| compound | space group | case | lab value | theory | remark | result |
|---|---|---|---|---|---|---|
| Na2LiS3 | Amm2, #38 | - | - | r²SCAN | doubtful: it includes the strain energy of another functional's geometry | E_f -1.02 eV per atom |
| zinc-blende SiGe | - | - | - | HSE06+SOC | - | calculated direct band gap 2.510 eV |
| SrLaCuO4 | I4mm, #107 | ε_biax = +1.5% in the (001) plane | - | PET-MAD-S 1.6 (machine-learned potential) | - | V/N 13.2 A^3/atom |
| Ga3AlAs4 | Pm | - | - | GGA-PBE | - | a-axis lattice constant 6.685 Å; lattice constant b 4.066 Å; c lattice constant 7.028 Å; calculated density 4.659 g/cm3; mean nearest-neighbor separation 2.488 Å; angle between the a and c axes of the conventional cell 90.02 deg |
| S | P3121, #152 | ε_biax = +2.25% in the (0001) plane | - | PBE+D3(BJ) | - | E(ε) − E(0) 0.929 meV atom⁻¹; avg. in-plane stress (+ = tension) 0.345 GPa |
| α-Ti | P63/mmc, #194 | ε_biax = -1.6% in the (0001) plane | - | EAM (force field) | - | wavenumber of the lowest-lying optical phonon at the Brillouin zone centre (negative if imaginary) 114.2 1/cm |
| PdAuSn8 | C222, #21 | ε_biax = +2% in the (001) plane | - | MACE-MPA-0 (machine-learned potential) | - | E(ε) − E(0) 4.701 meV atom⁻¹; avg. in-plane stress (+ = tension) 1.437 GPa |
| full-Heusler MnRh2Ge | - | - | - | r²SCAN | - | V/N 13.7 A^3/atom |
| ZnSnPbBr6 | P312, #149 | pressurized to 8 GPa | - | r²SCAN | - | V/N 26.6 A^3/atom |
| Sc2AsPO8 | I-4m2, #119 | - | - | mBJ | - | calculated direct band gap 5.583 eV |
| Ta2VNbO10 | Amm2, #38 | pressurized to 5 GPa | - | MS2 | doubtful | average electron effective mass 1.38 m₀ |
| MgZn4S5 | R3m, #160 | - | - | GGA-PBE | - | wavenumber of the lowest-lying optical phonon at the Brillouin zone centre (negative if imaginary) 43.87 1/cm; average high-frequency dielectric constant 5.511; long-wavelength index of refraction (isotropic average) 2.348; Δn (n_e − n_o) -0.019 |
| Zn2SeTe | P3m1, #156 | ε_biax = -0.5% in the (11-20) plane | - | PET-MAD-S 1.6 (machine-learned potential) | without LO-TO splitting | maximum zone-center phonon frequency (no LO-TO splitting) 209 1/cm |
| wurtzite InSb | P63mc, #186 | - | InSb (F-43m): shear modulus 22.1 GPa (isotropic average of measured elastic constants); InSb (zincblende, F-43m): Young's modulus 61.9 GPa (isotropic polycrystal average) | GGA-PBEsol | doubtful | G_H 19.32 GPa; VRH-averaged elastic modulus E 50.38 GPa; elastic constant C11 70.09 GPa; elastic constant C12 34.28 GPa; elastic constant C13 22.71 GPa; elastic constant C33 85.50 GPa |
| BaHgF4 | R-3m, #166 | keeping the BaCdF4 lattice | - | GGA-PBEsol | - | calculated band gap 2.29 eV |
| Sr2ZrRuO6 | I4/m, #87 | - | - | MACE-MPA-0 (machine-learned potential) | - | V/N 13.5 A^3/atom |